Computed values

CoW5 in No. 65, pressure: 7.5 GPa
functional: MACE-MPA-0 (machine-learned potential)
volume: 14.9 Å³ per atom

HfSnS2Se2 in Cm
functional: MACE-MPA-0 (machine-learned potential)
volume: 25.8 Å³ per atom

Sr2SeSO2 in No. 9, ε_biax = +2% in the (001) plane
functional: GGA-PBEsol
volume: 21.4 Å³ per atom

Ta6CN2 in No. 163
functional: GGA-PBE
volume: 13.6 Å³ per atom

Co6MgGe6 in No. 191
functional: GGA-PBEsol
volume: 12.7 Å³ per atom
experimental value: volume 13.27 Å³/atom (diffraction)

InGa2Al2Sb5 in Imm2
functional: GGA-PBE
volume: 31.3 Å³ per atom

NiPtFe in No. 156, ε_biax = +0.8% in the (11-20) plane
functional: MACE-MPA-0 (machine-learned potential)
volume: 13.4 Å³ per atom

C54 TiSi2 in Fddd
functional: MACE-MPA-0 (machine-learned potential)
volume: 14.0 Å³ per atom
experimental value: volume 14.14 Å³/atom (diffraction)

rutile-type FeF2
functional: MACE-MPA-0 (machine-learned potential)
volume: 12.9 Å³ per atom
experimental value: volume 12.16 Å³/atom (diffraction)

Pd2CaP2 in No. 139
functional: r²SCAN
volume: 16.8 Å³ per atom

Ga4P2AsSb in No. 82
functional: GFN1-xTB (tight binding)
volume: 24.2 Å³ per atom

Cs2HF in No. 166, +2.4% [0001] uniaxial strain
functional: LDA
volume: 27.3 Å³ per atom

CdHg3S2Te2 in No. 123, pressure: 1.5 GPa
functional: MACE-MPA-0 (machine-learned potential)
volume: 25.1 Å³ per atom

GaCuO2 in No. 156, pressure: 4 GPa
functional: MACE-MPA-0 (machine-learned potential)
volume: 12.0 Å³ per atom
experimental value: GaCuO2 (R-3m) at ambient pressure: volume 11.32 Å³/atom (diffraction)

InCu2ScO4 in No. 10, -4.5% [100] uniaxial strain
functional: SevenNet-0 (machine-learned potential)
volume: 13.4 Å³ per atom

Ga2InBN4 in No. 156
functional: PET-OMat-S (machine-learned potential)
volume: 11.3 Å³ per atom

TaTiSr2O6 in No. 123
functional: optB88-vdW
volume: 12.8 Å³ per atom

ordered AlW0.5Mo0.5 in No. 12, ε_biax = +1% in the (001) plane
functional: r²SCAN
volume: 15.4 Å³ per atom

Ge2Sc2Te5 in No. 164
functional: LDA
volume: 26.6 Å³ per atom

PdCo3 in P4/mmm
functional: PET-OMat-S (machine-learned potential)
volume: 12.1 Å³ per atom

fluorite-type PtSn2 in Fm-3m, -0.8% biaxial strain in the (001) plane
functional: GGA-PBEsol
volume: 22.2 Å³ per atom
experimental value: unstrained PtSn2 (Fm-3m): volume 22.25 Å³/atom (diffraction)

cubic Laves phase LaAl2 in Fd-3m, at 6 GPa
functional: GGA-PBEsol
volume: 20.3 Å³ per atom

Hf3ZrO8 in P-42m, -1.2% biaxial strain in the (001) plane
functional: GGA-PBEsol
volume: 10.7 Å³ per atom

SnSi11 in No. 156
functional: GFN1-xTB (tight binding)
volume: 22.7 Å³ per atom

AlTiSc2O6 in No. 123
functional: GGA-PBE
volume: 10.6 Å³ per atom

BaGeCO in No. 156
functional: GGA-PBEsol
volume: 20.0 Å³ per atom

Ru4HfSrSi4 in No. 12
functional: GGA-PBEsol
volume: 16.1 Å³ per atom

parkerite-type Bi2Pd3Se2
functional: GGA-PBEsol
volume: 21.3 Å³ per atom

Ta2O5 in No. 65, ε_biax = +1.5% in the (001) plane
functional: PET-MAD-S 1.6 (machine-learned potential)
volume: 14.2 Å³ per atom
experimental value: unstrained Ta2O5 (Pmmm): volume 12.73 Å³/atom (diffraction)

Ga2PbCeO6 in No. 155, -0.75% [0001] uniaxial strain
functional: GGA-PBE
volume: 12.1 Å³ per atom

SnPb in No. 156
functional: r2SCAN+rVV10
volume: 32.0 Å³ per atom

PbCdLi2 in No. 225
functional: GGA-PBEsol
volume: 19.0 Å³ per atom
experimental value: volume 18.71 Å³/atom (diffraction)